ReSSe [P3m1, No. 156] | PBEsol | computed E_g 0.00 eV [experiment: ReSSe (alloy, P-1): optical gap = 1.39 eV (exciton peak in optical absorption)]